Computed values

At the B3LYP level, monoclinic Mg4BiPN6 (Cm, No. 8) shows a theoretical smallest direct gap of 3.235 eV. According to r2SCAN, tetragonal Li2CdI4 (I-42m, No. 121) has a formation energy of -1.24 eV per atom. At the r2SCAN level, orthorhombic Mo5Ir (Cmmm, No. 65) shows a lowest optical phonon at the zone centre (negative if imaginary) of 99.73 cm⁻¹. At the LDA level, tetragonal PbTe2 (I4/mcm, No. 140) shows a volume of 31.4 Å³ per atom. At the PET-OMAD-S (machine-learned potential) level, orthorhombic Sc3GaN4 (Cmmm, No. 65) shows a shear modulus (Hill average) of 133.3 GPa, a Young's modulus (Hill average) of 327.3 GPa, a Poisson's ratio (Hill average) of 0.228, a longitudinal speed of sound in a polycrystal of 8.666 km/s, a transverse speed of sound in a polycrystal of 5.145 km/s and an elastic Debye temperature of 768.7 K. According to PBEsol, orthorhombic BaCaSi (Pnma, No. 62) has a shear modulus (Hill average) of 19.46 GPa, a Young's modulus (Hill average) of 48.94 GPa, a Poisson's ratio (Hill average) of 0.258, a longitudinal speed of sound in a polycrystal of 4.075 km/s, a transverse speed of sound in a polycrystal of 2.329 km/s and an elastic Debye temperature of 243.4 K. At the MS2 level, Sr3CaO8 (P2) (remark: doubtful: it includes the strain energy of another functional's geometry) shows a formation energy of -2.12 eV per atom. At the HSE06+D3(BJ) level, trigonal TaMo3Se7Te (P3m1, No. 156) shows a formation energy of -0.73 eV per atom. At the r2SCAN level, tetragonal Zr2MoAg (P4/mmm, No. 123) shows a phonon-limited resistivity at 300 K of 29.3 μΩ cm. At the PBEsol level, trigonal Ru3Ge2 (P-3m1, No. 164) shows a density of states within about 0.2 eV of the Fermi level of 1.214 states/eV per atom, a Drude plasma energy (mean over directions) of 6.276 eV, a Drude plasma energy (in the basal plane) of 6.620 eV, a Drude plasma energy (along c) of 5.524 eV, a resistivity times mean free path, ρλ (mean over directions) of 5.915 10⁻¹⁶ Ω m² and a resistivity times mean free path, ρλ (in the basal plane) of 5.417 10⁻¹⁶ Ω m². According to r2SCAN+D3(BJ), S (C2221) (+0.75% biaxial strain in the (001) plane) has a volume of 25.1 Å³ per atom. As measured, unstrained S (Fddd) has a volume of 25.52 Å³/atom (diffraction). According to PBEsol, T′-La2PdO4 (I4/mmm) (on the lattice of La2CuO4) has a lowest optical phonon at the zone centre (negative if imaginary) of -124.9 cm⁻¹. At the HSE06 level, CuPt-ordered InAlP2 (R3m, No. 160) (+1% uniaxial strain parallel to [0001]) shows a theoretical band gap of 2.01 eV. Experiment gives Al0.5In0.5P (alloy, F-43m) a smallest direct gap of 2.61 eV (film, 6e+17 carriers per cm³, p-type cladding layer in laser structure, photoreflectance). At the PBEsol level, orthorhombic TiGeSi (Cmmm, No. 65) shows a volume of 14.8 Å³ per atom. At the r2SCAN+SOC level, TiPt6Si4 (P-6m2) shows a density of states within about 0.4 eV of the Fermi level of 0.422 states/eV per atom. According to WC, tetragonal TiPtAl2 (P4/mmm, No. 123) has a density of states within about 0.2 eV of the Fermi level of 0.517 states/eV per atom and a mean Fermi velocity of 4.664 10⁵ m/s. According to BEEF-vdW, hexagonal ScZrSnC (P-6m2, No. 187) has a formation energy of -0.77 eV per atom. At the HSE06+D3(BJ) level, monoclinic La2InSbTe6 (Cm, No. 8) (remark: doubtful: it includes the strain energy of another functional's geometry) shows a formation energy of -0.90 eV per atom. According to HSE06+D3(BJ), orthorhombic SiGeS2Se2 (Imma, No. 74) has a formation energy of -0.52 eV per atom. At the r2SCAN+D3(BJ) level, orthorhombic KCd2InSe2S2 (Fmm2, No. 42) shows a volume of 27.9 Å³ per atom. According to HSE12s, Al has a theoretical band gap of 0.00 eV. Experiment gives Al (Fm-3m) a band gap of 0 eV (a metal, no gap). According to GW (G₀W₀@PBE), trigonal Sc2InN3 (P-3m1, No. 164) has a theoretical band gap of 2.05 eV. At the LDA level, tetragonal TaMo4 (I4/m, No. 87) (+3.6% equibiaxial strain in (001)) shows a volume of 16.2 Å³ per atom. At the r2SCAN level, Ti3Pd5 (P4/mmm) (+1.5% biaxial strain in the (001) plane) shows a density of states within about 0.2 eV of the Fermi level of 0.596 states/eV per atom, an energy relative to the unstrained cell of 5.529 meV/atom and a mean in-plane stress, positive in tension of 3.881 GPa.